First-principles data

## Mn$_3$Mo in Immm, (001) biaxial strain, ε = -2.4%
r²SCAN results
remark: doubtful
computed band gap E$_g$: 0.00 eV

## ordered Sn$_{0.8}$Ge$_{0.2}$S$_{0.8}$Se$_{1.2}$ in P3m1
HSE06+D3(BJ) results
computed band gap E$_g$: 0.70 eV

## L12 FePt$_3$, uniaxial [110] strain of +1.5%
HSE06 results
remark: not the ground state
computed band gap E$_g$: 0.00 eV

## CsAuF6 in R-3, -2% biaxial strain in the (10-10) plane
SOGGA11-X results
computed band gap E$_g$: 7.05 eV

## NbV2N in C2/m
HISS results
computed band gap E$_g$: 0.00 eV

## RaS2 in C2/c
DD-r2SCANH results
computed band gap E$_g$: 3.69 eV

## L12 AlPt$_3$, (110) biaxial strain, ε = -1.6%
HSE06 results
computed band gap E$_g$: 0.00 eV

## CdHgZn2Se4 in P-42m, on the lattice of CdHgZn2S4
HSE06 results
computed band gap E$_g$: 1.69 eV

## cerium oxytelluride in P$\bar{3}$m1
HSE06 results
remark: doubtful
computed band gap E$_g$: 1.90 eV
experiment: Ce2O2Te (I4/mmm): band gap 2.1 eV (powder, diffuse reflectance)

## Cd$_3$PbS$_2$Se$_2$ in C2, [001]–[010] shear strain: +1.5%
PBEsol results
computed band gap E$_g$: 1.42 eV

## Cu$_2$MgOSiTe$_3$ in Cm
PBEsol results
computed band gap E$_g$: 0.00 eV

## gallium niobate in C2/m, (001) biaxial strain, ε = -1.5%
DD-PBE0 results
computed band gap E$_g$: 5.82 eV

## ScAuAg in I4mm, +2% uniaxial strain along [110]
HSE12s results
computed band gap E$_g$: 0.00 eV

## F$_3$InV in Pm$\bar{3}$m, (111) biaxial strain, ε = -3%
WC results
computed band gap E$_g$: 0.36 eV

## Ca$_4$CdSe$_6$Sr in C2/m, (010) biaxial strain, ε = -1.2%
mBEEF results
computed band gap E$_g$: 2.66 eV

## GePdSiTa in Pmn2$_1$
HSE12 results
computed band gap E$_g$: 0.00 eV